{"formula": "CoSnF6", "sg": "R-3", "xc": "HISS", "calculated widest gap near the Fermi level [eV]": 5.363, "calculated gap between filled and empty levels [eV]": 5.363, "largest spin moment on one atom [μB]": 2.756}
{"formula": "AsBe2P3Si2", "sg": "C2", "case": "Sn_Si, substituted fraction x = 1/16", "xc": "DD-RSH-CAM", "calculated widest gap near the Fermi level [eV]": 1.787, "calculated gap between filled and empty levels [eV]": 1.787}
{"formula": "Mo4S7Te", "sg": "Cm", "case": "V_Mo⁰ (site 2 of 4), supercell size: 24 atoms", "xc": "HSE06+D3(BJ)", "calculated widest gap near the Fermi level [eV]": 0.849, "calculated gap between filled and empty levels [eV]": 0.849}
{"formula": "AgCNO", "sg": "P2_1/m", "case": "Se_C, substituted fraction x = 1/8", "xc": "rVV10", "calculated widest gap near the Fermi level [eV]": 1.614, "calculated gap between filled and empty levels [eV]": 1.127}
{"formula": "O5Y2Zr", "sg": "C2/c", "case": "V_O⁰ (site 3 of 3), supercell size: 32 atoms", "xc": "HSEsol", "calculated widest gap near the Fermi level [eV]": 3.645, "calculated gap between filled and empty levels [eV]": 2.146}
{"formula": "BaCaZnSe3", "sg": "Cmcm", "case": "neutral Se vacancy (6-fold site), 36-atom cell", "xc": "r2SCANh", "calculated widest gap near the Fermi level [eV]": 2.437, "calculated gap between filled and empty levels [eV]": 2.437}
{"formula": "CaPS3", "case": "V_P⁰ in a sheet, supercell size: 40 atoms", "xc": "r²SCAN", "calculated widest gap near the Fermi level [eV]": 1.414, "calculated gap between filled and empty levels [eV]": 0.822}
{"formula": "8H-SZn", "xc": "HSE06", "calculated widest gap near the Fermi level [eV]": 3.413, "calculated gap between filled and empty levels [eV]": 3.413, "measured": "band gap 3.83 eV (8H)"}
{"formula": "AgCsO", "sg": "I4/mmm", "case": "V_Ag⁰, supercell size: 36 atoms", "xc": "r²SCAN", "calculated widest gap near the Fermi level [eV]": 1.841, "calculated gap between filled and empty levels [eV]": 0.091}
{"formula": "CoF6Li2Na", "sg": "R3", "xc": "PBEsol+U", "remark": "doubtful", "calculated widest gap near the Fermi level [eV]": 1.611}
{"formula": "Mg4Ag8Ga4OF27", "sg": "Pm", "xc": "PBE0", "remark": "doubtful", "calculated widest gap near the Fermi level [eV]": 2.169}
{"formula": "cubic antiperovskite Ca3GeO", "sg": "Pm-3m", "case": "Ta substituting for Ca, 1 in 24", "xc": "HISS", "calculated widest gap near the Fermi level [eV]": 0.528, "calculated gap between filled and empty levels [eV]": 0.528, "net spin moment of the cell [μB]": 3, "largest spin moment on one atom [μB]": 1.509, "measured": "undoped Ca3GeO (Imma): band gap 0.8 eV (powder, diffuse reflectance)"}
{"formula": "MgMoN2", "sg": "P63/mmc", "case": "Cd substituting for Mg, 1 in 8", "xc": "SG4", "calculated widest gap near the Fermi level [eV]": 0.710, "calculated gap between filled and empty levels [eV]": 0.710}
{"formula": "CaCrH6Na", "sg": "F-43m", "xc": "LDA", "calculated widest gap near the Fermi level [eV]": 1.462, "calculated gap between filled and empty levels [eV]": 1.462}
{"formula": "α-PbO2-type O2Sn", "sg": "Pbcn", "case": "Ru_Sn, substituted fraction x = 1/8", "xc": "r²SCAN", "calculated widest gap near the Fermi level [eV]": 0.524, "calculated gap between filled and empty levels [eV]": 0.524, "measured": "O2Sn (Pbcn): band gap 3.74 eV (film, optical transmission)"}
{"formula": "GaAl3Sb4", "sg": "Amm2", "xc": "AM05", "calculated widest gap near the Fermi level [eV]": 0.573, "calculated gap between filled and empty levels [eV]": 0.573}